Simulation summary

Task: estimate the r²SCAN result for PrBi2O4Br (P4/mmm).
Answer: volume 18 Å3/atom
In experiments on PrBi2O4Br (P4/mmm), the volume is 17.89 Å³/atom (diffraction).

Q: What does r2SCAN+rVV10 give for C2H6N4O4PRb (Fdd2, orthorhombic)?
A: The volume is 10 Å3/atom.

Q: What does r²SCAN give for Mg2ZnAs2 (P3m1, trigonal)?
A: The volume is 20 Å3/atom.

Task: estimate the r²SCAN result for HoBi2O4Br (P4/mmm, tetragonal).
Answer: volume 17 Å3/atom
When it is measured, the volume is 17.10 Å³/atom (diffraction).

Task: estimate the r²SCAN result for La3Re2O10 (C2/m, monoclinic).
Answer: volume 13 Å3/atom
In experiments on it, the volume is 13.31 Å³/atom (diffraction).

Q: What does r²SCAN give for C15 YbNi2?
A: The volume is 15 Å3/atom.
As measured, it has a volume of 14.91 Å³/atom (diffraction).

Task: estimate the r2SCAN+rVV10 result for Ba2As (I4/mmm, tetragonal).
Answer: volume 37 Å3/atom
Measurements on Ba2As (I4/mmm) find a volume of 38.07 Å³/atom (diffraction).

Task: estimate the r²SCAN result for Zr2S (Pnnm, orthorhombic).
Answer: volume 19 Å3/atom

Q: What does r2SCAN+rVV10 give for InSiTe (R-3m, rhombohedral)?
A: The volume is 30 Å3/atom.

Q: What does r²SCAN give for Ba2PdZrO6 (Fm-3m, cubic)?
A: The volume is 14 Å3/atom.

Task: estimate the r²SCAN result for SrGa2As2O7 (R32).
Answer: volume 16 Å3/atom

Q: What does r2SCAN+rVV10 give for MgAl2Te4 (I-4, tetragonal)?
A: The volume is 32 Å3/atom.

Q: What does r²SCAN give for SrBiF5 (C2/c)?
A: The volume is 14 Å3/atom.

Q: What does r²SCAN give for Ag6IrF12 (R-3, rhombohedral)?
A: The volume is 15 Å3/atom.

Task: estimate the r²SCAN result for TaMnP (Pnma).
Answer: volume 13 Å3/atom

Task: estimate the r2SCAN+U result for SrWF6 (P-1).
Answer: volume 16 Å3/atom